PET-OMAD-S (machine-learned potential) predicts that orthorhombic Zr4O7Te (space group Pmm2, No. 25) has a V/N of 14.1 Å3/atom.

SevenNet-0 (machine-learned potential) predicts that polar orthorhombic zirconium(IV) oxide has a V/N of 11.8 Å3/atom. Experiment gives ZrO2 (Pca21) a volume of 11.28 Å³/atom (diffraction).

PET-OMAD-S (machine-learned potential) predicts that tetragonal Ti2La3N3O4 (space group I-4m2, No. 119) (at a pressure of 8 GPa) has a V/N of 12.6 Å3/atom.

GGA-PBE predicts that cubic AlSc3Ge (space group Pm-3m, No. 221) has a V/N of 25.2 Å3/atom.